(010) Ag1 Ta1 W3 surface [Cm], 4.6-Å-thick slab
functional: PBEsol
surface energy γ: 2.61 J/m²

In2SeS [R3m], sheet, 3 layers
functional: PBE+D3(BJ)
remark: doubtful
valence band maximum below the vacuum level: 5.93 eV

HfVGe [I4/mmm], (001) surface, 14.4 Å film
functional: PET-MAD-S 1.6 (machine-learned potential)
surface energy γ: 1.92 J/m²

(100) Ge1 La1 O8 Si1 Ta1 surface [I-4m2], 10.4-Å-thick slab
functional: PBE
remark: doubtful: it includes the strain energy of another functional's geometry
surface energy γ: 0.52 J/m²

SiGe [Pmma], (001) surface, 16.5 Å film, hydrogen-capped
functional: HSE06@PBE
calculated E_g^dir: 1.370 eV

(001) Cu1 In1 Na2 P2 surface [P-4m2], 21.3-Å-thick slab
functional: PBE
electron affinity: 2.16 eV

Ga2NP [P3m1]
functional: PBE+D3(BJ)
mean density of states in a window of roughly ±0.2 eV centred on E_F: 0.079 states/eV per atom

(0001) phenacite-type germanium(IV) nitride surface, 4.6-Å-thick slab
functional: PBE+D3
calculated E_g^dir: 0.429 eV

Al1 As1 Ga1 Sb1 [I212121]
functional: PBE
formation energy per atom: -0.28 eV/atom

molybdenum mononitride [P63/mmc]
functional: PBE
length of lattice vector a: 2.859 angstrom
c-axis lattice parameter: 11.40 angstrom
density: 9.049 g/cm³
mean nearest-neighbor separation: 2.165 angstrom
shortest interatomic distance: 2.149 angstrom
lab value: MoN (hexagonal): density 9.2 g/cm³ (298 K)

M'-YTaO4 [P2/c], N substituting for O (4-fold site), 12.5% N
functional: B3LYP
calculated widest band gap in the vicinity of the Fermi level: 2.276 eV
calculated energy of the lowest unoccupied state relative to the highest occupied state: 1.973 eV
net spin magnetization integrated over the cell: 1 Bohr magnetons
largest on-site spin moment: 0.493 Bohr magnetons
lab value: YTaO4 (P2/c): optical gap 5.1 eV (at an unstated temperature, from absorption and luminescence, on a powder)

In2GaAlO6 [Cm], neutral Al-on-In antisite (4-fold site), 30-atom cell, from the pure elements
functional: PET-MAD-S 1.6 (machine-learned potential)
E_form: -4.50 eV

K3Ag6Nb2PS12 [I222]
functional: MACE-MPA-0 (machine-learned potential)
V/N: 25.1 Å³/atom

(101) Al4 Cu1 Pt1 surface [P4/mmm], 13.4-Å-thick slab
functional: LDA
remark: doubtful: it includes the strain energy of another functional's geometry
surface energy γ: 1.38 J/m²

MnP-type PtGe [Pnma], (100) surface, 11.5 Å film
functional: PBEsol
remark: doubtful
mean density of states in a window of roughly ±0.2 eV centred on E_F: 0.313 states/eV per atom

La1 Ru2 Si2 [I4/mmm], neutral Ru vacancy, periodic cell with 25 atoms
functional: PBEsol
average outward displacement of the defect's nearest neighbors: -0.116 angstrom
maximum host-atom displacement Δr_max: 0.131 angstrom